According to HSE06, CaSiP2 (I-42d) has a computed direct band gap of 2.16 eV.
According to r2SCAN+U, Y<sub>2</sub>CrSbO<sub>7</sub> (#74) has a computed direct band gap of 2.66 eV.
According to HSE06, LuMoO<sub>4</sub> (#15) has a computed direct band gap of 1.56 eV, a mass per unit volume of 7.90 g/cm3 and a decomposition energy ΔE<sub>d</sub> (compound minus competing phases) of 21 meV per atom.
At the HSE06 level, lanthanum copper oxysulfide (#129) shows a computed direct band gap of 2.89 eV. In the lab, LaCuOS (P4/nmm) shows a band gap of 3.1 eV (ZrCuSiAs type).
At the HSE06 level, Ca3MgSe4 (Cmmm) shows a computed direct band gap of 3.15 eV.
At the HSE06 level, Li2CdTiO4 (I-42m) shows a computed direct band gap of 5.35 eV, a computed band gap including spin-orbit coupling of 4.54 eV, a mass per unit volume of 4.13 g/cm3 and a decomposition energy ΔE<sub>d</sub> (compound minus competing phases) of 30 meV per atom.
At the HSE06 level, LaGaOS2 (Pbcm) shows a computed direct band gap of 3.08 eV and a computed band gap including spin-orbit coupling of 3.04 eV. As measured, it has a band gap of 3.0 eV (diffuse reflectance).
According to HSE06, SnGe3Te4 (R3m) has a computed direct band gap of 0.22 eV.
According to r²SCAN, barium chromate(V) (#166) has a computed direct band gap of 0.17 eV.
At the HSE06 level, TiRuSbO<sub>6</sub> (#149) shows a computed direct band gap of 1.83 eV.
At the HSE06 level, CuMg<sub>2</sub>AlSe<sub>4</sub> (#121) shows a computed direct band gap of 2.76 eV.
According to HSE06, SiS (Cmc21) has a computed direct band gap of 1.14 eV.
At the HSE06 level, YGaN<sub>2</sub> (#33) shows a computed direct band gap of 3.59 eV and a computed band gap including spin-orbit coupling of 3.59 eV.
At the HSE06 level, monoclinic dysprosia (#12) (remark: 4f levels left out) shows a computed direct band gap of 5.78 eV and a computed band gap including spin-orbit coupling of 5.56 eV. Experimentally, Dy2O3 (Ia-3) has a band gap of 4.8 eV and a band gap of 5.0 eV.
At the HSE06+D3 level, Ba3Sc2O5I2 (I4/mmm) shows a computed direct band gap of 4.74 eV, a mass per unit volume of 5.76 g/cm3 and a decomposition energy ΔE<sub>d</sub> (compound minus competing phases) of 7 meV per atom.
According to HSE06, Sm4N2S3 (C2/m) (remark: 4f levels left out) has a computed direct band gap of 2.16 eV.